Computed values

At the r2SCAN+rVV10 level, CaCd2BeTe4 (I-4) shows a calculated bandgap energy of 2.0 eV.
According to r²SCAN, trigonal Mn2Co12Ir12B (P3) has an E_f of 0.0 eV per atom.
According to HSE06, orthorhombic K3HI2 (Pnma) has a calculated direct band gap of 4.16 eV and a calculated band-gap energy (incl. SOC) of 4.10 eV.
At the HSE06 level, ZnAl2GeAs4 (P2221) shows an atomic volume of 23 Å³/atom.
At the HSE06 level, monoclinic Ag2Au3Sc5O10 (C2/m) shows a calculated bandgap energy of 3.1 eV.
According to r²SCAN, a (310)-oriented surface of antiperovskite La3SnC (remark: perhaps lowered by a distortion) has a specific surface energy of 0.9 J/m2.
At the r2SCAN+rVV10 level, monoclinic Ba5La3Sb6 (Pc) shows a density ρ of 5.83 g/cm3, an E_compound − E_competing phases of 23 meV/atom, a cohesive energy of 4.26 eV per atom and a density of states at the Fermi energy of 0.64 per eV per atom.
At the RPBE level, the (112) surface of TiPt2Cd (I4/mmm) shows a RPBE adsorption energy of H of -0.05 eV.
At the r²SCAN level, quadruple perovskite NdCu3Ru4O12 shows an atomic volume of 10 Å³/atom. In experiments on it, the volume is 10.36 Å³/atom (diffraction).
According to r2SCAN+rVV10, a neutral chlorine-site vacancy (V_Cl) in rhombohedral BeZr6Cl12 (R-3) (Cl-rich chemical potentials) has a formation energy E_f of 4.7 eV.
At the r2SCAN+rVV10 level, a neutral Ag vacancy in AgTaS3 (Cmcm) (Ag-rich) shows a formation energy E_f of 0.7 eV.
According to r2SCAN+rVV10, a (11-2)-oriented surface of monoclinic LiAgVO3(OH) (P21) has a specific surface energy of 0.6 J/m2.
At the r²SCAN level, trigonal Ir8O (P-3m1) shows a density ρ of 19.57 g/cm3, an E_compound − E_competing phases of 373 meV/atom, a cohesive energy of 6.43 eV per atom and a density of states at the Fermi energy of 0.96 per eV per atom.
At the GGA-PBEsol level, triclinic CsAgHg2Si2Te6 (P-1) shows a net spin moment of 0.0 μ_B/atom.
According to r²SCAN, trigonal Sc5Hg4B8 (P-3m1) has a net spin moment of 0.0 μ_B/atom.
At the r²SCAN level, ZrAl4C4 (P-3m1) shows a density ρ of 3.87 g/cm3, an E_compound − E_competing phases of 18 meV/atom, a cohesive energy of 6.01 eV per atom and a density of states at the Fermi energy of 0.14 per eV per atom.